Computed values

rVV10 run on CO2 [P42/mnm], at 2 GPa finished: lowest ω_opt(Γ) (< 0 if imaginary) = 127.3 cm-1
DFT (PBEsol) run on Cu5MgS5Se [P3m1], +1.5% biaxial (0001) strain at constant perpendicular cell length finished: near-Fermi-level density of states (DOS, window half-width ≈ 0.4 eV) = 0.682 states/eV per atom, elastic strain energy = 4.458 meV per atom, average in-plane stress (tensile positive) = 2.679 GPa
DFT (PBEsol) run on Al3GaN2P2 [P3m1], -1.5% equibiaxial strain in (11-20) finished: average volume per atom = 15 Å^3/atom
DFT (r2SCAN) run on RuNdBa2O6 [Fm-3m] (remark: doubtful: the cell isn't fully relaxed) finished: magnetic moment per atom = 0.6 μB/atom
DFT (PBEsol) run on NiPdCo4 [P-6m2] finished: magnetic moment per atom = 1.3 μB/atom
hybrid DFT (HSE06) run on B6As5Sb [Cm], +2% equibiaxial strain in (001) finished: longest As bond length in the first coordination shell = 2.152 Å, strain perpendicular to the (001) plane = -0.899 %
DFT (r2SCAN) run on WTiSeS3, sheet (remark: doubtful) finished: electron work function = 5.9 eV
DFT (r2SCAN) run on Al5FeMn4 [P4/mmm] finished: magnetic moment per atom = 1.1 μB/atom
DFT (r2SCAN) run on V2Sr3O8 [C2/m], constrained to the Ca3V2O8 lattice (remark: doubtful: two programs disagree under PBEsol) finished: hole effective mass m_h* harmonically averaged over directions = 2.239 m_0
PET-OMat-S (machine-learned potential) run on CdCu2GeS2Te2 [C2] finished: average volume per atom = 25 Å^3/atom
DFT (r2SCAN) run on Mn3Ru4Zn [R-3m] (remark: doubtful) finished: near-Fermi-level density of states (DOS, window half-width ≈ 0.2 eV) = 0.697 states/eV per atom, spin polarisation near the Fermi level = 18.82 %, largest atomic spin magnetic moment = 3.487 μB
WC run on NiPt6Fe [P4/mmm], +1% equibiaxial strain in (001) finished: magnetic moment per atom = 0.6 μB/atom
MACE-MPA-0 (machine-learned potential) run on AlScLu2O6 [C2/m], -1.5% axial strain in the [010] direction finished: elastic strain energy = 1.928 meV per atom, uniaxial normal stress (compression negative) = -3.655 GPa
DFT (r2SCAN) run on Ga3AlAu2Cu2Ta16 [I422], at 1.5 gigapascals finished: near-Fermi-level density of states (DOS, window half-width ≈ 0.4 eV) = 0.605 states/eV per atom
DFT (PBEsol) run on Si3GeC6 [Cm], +1.2% uniaxial strain along [100] finished: median optical transition energy = 6.675 eV, elastic strain energy = 2.335 meV per atom, uniaxial normal stress (compression negative) = 6.378 GPa
PET-OMAD-S+D3(BJ) (machine-learned potential) run on InLaSe3 [R3m] finished: isotropic shear modulus μ (Hill approximation) = 10.13 GPa, VRH Young's modulus = 28.23 GPa, elastic stiffness constant C11 = 60.19 GPa, elastic stiffness constant C12 = 32.36 GPa, elastic stiffness constant C13 = 34.88 GPa, elastic stiffness constant C33 = 72.55 GPa
r2SCAN+rVV10 run on 2H-WS2 [P63/mmc], +3.6% shear strain between [11-20] and [1-100] finished: hole effective mass m_h* harmonically averaged over directions = 0.698 m_0 [observed: WS2 (single layer, P63/mmc): hole mass 0.39 m_e (monolayer, film, 300 K, parabolic fit of ARPES bands)]
DFT (LDA) run on Ca2Si3O8 [C2/m] (remark: doubtful: it includes the strain energy of another functional's geometry) finished: enthalpy of formation = -3.3 eV per atom
DFT (PBEsol) run on PdPtFeMn [Imm2], constrained to the MnFePtNi lattice finished: magnetic moment per atom = 0.0 μB/atom
HSE06+D3 run on SbOCl [P4/nmm] finished: theoretical density = 5.339 g/cm^3, average nearest-neighbor distance ⟨d_NN⟩ = 2.475 Å, lattice parameter a = 3.736 Å, c = 7.721 Å, mean Cl-site bond distance (CN = 8) = 3.067 Å [observed: SbOCl (P21/c): density 4.36 g/cm³ (single crystal, X-ray density from cell, X-ray diffraction)]
vdW-DF-cx run on In2Ga3P4As [Cm], at 4 GPa finished: calculated energy band gap = 1.2 eV
rev-vdW-DF2 run on SnHf2Se6 [C2/m], shear strain of +5.4% between the [010] and [100] directions (remark: doubtful: the gap is so narrow that the bands may be crossed or inverted) finished: calculated energy band gap = 0.1 eV
r2SCAN+SOC run on TaNb2Mo3 [I4/mmm] finished: near-Fermi-level density of states (DOS, window half-width ≈ 0.4 eV) = 0.695 states/eV per atom
PBEsol+DMFT run on V2Zr2B3 [C2/m], -1% equibiaxial strain in (010) finished: largest long-lived d-shell local moment in the paramagnetic state = 0.235 μB, highest instantaneous on-site magnetic moment of the d electrons = 1.767 μB, ratio of the quasiparticle effective mass to the band mass = 1.169